Computed values

Crystal	Space group	Case	Theory	Result	experiment
In5GaAl2O12	P1	-	r²SCAN	calculated minimum direct band gap 2.634 eV	-
TeSe2	R-3m	+1.5% [1-100] uniaxial strain	r2SCAN+D3(BJ)	calculated minimum direct band gap 0.187 eV	-
GeSbSe3	R-3	+0.5% uniaxial strain along [1-100]	LAK	calculated minimum direct band gap 0.534 eV	-
HgBe3S2Se2	Pmm2	-1.6% biaxial strain in the (001) plane	LAK	calculated minimum direct band gap 1.853 eV	-
SrClBr	R-3m	-	DD-RSH-CAM	calculated minimum direct band gap 7.872 eV	-
Al2PSbO8	Cmmm	-	MN12-SX	calculated minimum direct band gap 4.661 eV	-
HfSn2GeO8	P2/m	-	r²SCAN	calculated minimum direct band gap 2.271 eV	-
Zn2ScGa3O8	R-3m	same cell size and shape as Zn2AlGa3O8	HSE	calculated minimum direct band gap 4.890 eV	-
strontium metaplumbate	C2/m	-	HSE	calculated minimum direct band gap 2.560 eV	SrPbO3 (Pnma): band gap = 1.76 eV (optical)
Cs2AgPBr6	Fm-3m	-	GGA-PBEsol	calculated minimum direct band gap 1.521 eV	-
Hf3PtS3Se5	P3m1	-	LDA	calculated minimum direct band gap 1.055 eV	-
Cd2Be3S2Te3	R3m	-	PBE0	calculated minimum direct band gap 1.643 eV	-
HfSi5C6	R3	-1.5% biaxial strain in the (0001) plane	GW (G₀W₀@PBE)	calculated minimum direct band gap 2.835 eV	-
Y2InSbO7	Ama2	on the lattice of Y2InBiO7	HLE17	calculated minimum direct band gap 3.099 eV	unstrained Y2InSbO7 (pyrochlore, Fd-3m): optical gap = 2.62 eV
Cd2HgZnSe4	P3m1	same cell size and shape as Cd2HgZnS4	DD-RSH-CAM	calculated minimum direct band gap 1.756 eV	-
In3CuCl4	I-42m	-	HSE	calculated minimum direct band gap 2.876 eV; directionally averaged hole effective mass (harmonic mean) 1.919 m₀	-
MgZn3Se4	P-43m	-	GGA-PBEsol	calculated minimum direct band gap 1.472 eV	-
GeSnO3	R-3	-	r2SCAN0	calculated minimum direct band gap 4.731 eV	-
CsNaS2	Imm2	-	GGA-PBEsol	calculated minimum direct band gap 1.691 eV	-
In3GaAsSb3	R3m	-	HISS	calculated minimum direct band gap 0.267 eV	-
SrO3	Aea2	same cell size and shape as CaO3	GGA-PBEsol	calculated minimum direct band gap 2.182 eV	-
CsCu2BiCl6	R-3	at p = 0.5 GPa	GGA-PBEsol	calculated minimum direct band gap 2.113 eV	-
2H-molybdenum(IV) telluride	P63/mmc	(0001) biaxial strain, ε = -1%	LDA	calculated minimum direct band gap 1.070 eV	MoTe2 (P63/mmc): smallest direct gap = 1.06 eV (roughly, as the A exciton's energy, at an unstated temperature, by spectroscopic ellipsometry, on exfoliated multilayer flakes)
LuCuO2	P63/mmc	same cell size and shape as YCuO2	HSE	calculated minimum direct band gap 4.132 eV	-